First-principles data

PET-OMAD-S (machine-learned potential) predicts that NbGaCs$_{4}$Br$_{12}$ (No. 166) (uniaxial ε_[1$\bar{1}$00] = +1%, ε$_{⊥}$ = 0) has an E$_{strained}$ − E$_{unstrained}$ of 0.222 meV atom⁻¹ and a uniaxial stress (tension positive) of 0.197 GPa.
RPBE predicts that Hg$_{2}$MgN$_{2}$ (No. 140) has an electronic density of states near the Fermi level (within about 0.2 eV) of 0.758 states/eV per atom.
r2SCAN meta-GGA predicts that orthorhombic perovskite barium titanium oxide has a volume per atom of 13.1 A^3/atom. In the lab, it shows a volume of 12.87 Å³/atom (diffraction).
HSE06@PBE predicts that ordered Ge$_{0.5}$Si$_{0.5}$C (No. 187) (-0.5% strain applied along the [0001] axis) has a computed bandgap of 2.08 eV.